Mn3Al2Ge [No. 65]
functional: PET-OMat-S (machine-learned potential)
mean atomic volume: 13.2 A^3/atom

Cu3Al2GaSe6 [No. 5]
functional: r2SCAN+D3(BJ)-ATM
mean atomic volume: 21.4 A^3/atom

TiRu3 [No. 139]
functional: DFT (LDA)
mean atomic volume: 13.6 A^3/atom

Na4CdAs2 [No. 166], +2.4% isotropic strain within the (0001) plane
functional: optB88-vdW
mean atomic volume: 29.4 A^3/atom

Mg2Sc6O [No. 225], at 4.5 gigapascals
functional: hybrid DFT (HSE06)
mean atomic volume: 19.7 A^3/atom

chromium monocarbide (CrC) [No. 141]
functional: DFT (PBEsol)
remark: doubtful: the cell's symmetry or starting geometry may have kept it from a lower structure
mean atomic volume: 7.7 A^3/atom

Sc4Pd3Zn [No. 123]
functional: BEEF-vdW
mean atomic volume: 18.5 A^3/atom

dimanganese boride (Mn2B) [No. 140], at 2 gigapascals
functional: DFT (r2SCAN)
mean atomic volume: 8.5 A^3/atom
experiment: Mn2B (I4/mcm) at ambient pressure: volume = 9.29 Å³/atom (diffraction)

C6H12N2O8 [No. 2]
functional: r2SCAN+D3(BJ)
mean atomic volume: 8.6 A^3/atom
experiment: volume = 8.99 Å³/atom (120 K, diffraction)

CuAg2NbS3Te [Cm], Cm order with 67% unlike pairs
functional: PET-MAD-S 1.6 (machine-learned potential)
mean atomic volume: 26.6 A^3/atom

YZn2AlGa [Pmm2]
functional: DFT (r2SCAN)
mean atomic volume: 18.0 A^3/atom

Y2CS [No. 166]
functional: DFT (PBEsol)
mean atomic volume: 18.3 A^3/atom

Cu2B2S3Se [No. 7], ε_[100] = +1.5%, uniaxial
functional: DFT (PBEsol)
mean atomic volume: 14.6 A^3/atom

tantalum dioxide (TaO2) [No. 14]
functional: hybrid DFT (HSE06)
mean atomic volume: 11.7 A^3/atom
experiment: TaO2 (I41/a): volume = 11.31 Å³/atom (diffraction)

La3Fe2Ge2 [Immm]
functional: DFT (PBEsol)
mean atomic volume: 22.4 A^3/atom

Sn2GePb [No. 187], +1.6% isotropic strain within the (10-10) plane
functional: DFT (r2SCAN)
mean atomic volume: 34.2 A^3/atom

Mn2Cu9Sb [No. 123]
functional: SevenNet-0 (machine-learned potential)
mean atomic volume: 13.2 A^3/atom

NbPd2 [No. 71], +1.2% isotropic strain within the (001) plane
functional: DFT (r2SCAN)
mean atomic volume: 15.8 A^3/atom

strontium oxide (SrO) [No. 194], +1% isotropic strain within the (11-20) plane
functional: hybrid DFT (HSE06)
mean atomic volume: 17.2 A^3/atom
experiment: unstrained SrO (Fm-3m): volume = 17.19 Å³/atom (298 K, diffraction)

CH4N2S [P4/nmm]
functional: r2SCAN+D3(BJ)
mean atomic volume: 10.9 A^3/atom

FeCo5Ga6 [No. 71]
functional: DFT (PBEsol)
mean atomic volume: 11.6 A^3/atom

HfPtMn [No. 107]
functional: HISS
mean atomic volume: 17.6 A^3/atom

SrCaMg4O6 [No. 12]
functional: DFT (PBEsol)
mean atomic volume: 11.8 A^3/atom

ZnGaAlS4 [I-4], +1.2% biaxial strain in the (001) plane
functional: DFT (PBEsol)
mean atomic volume: 20.6 A^3/atom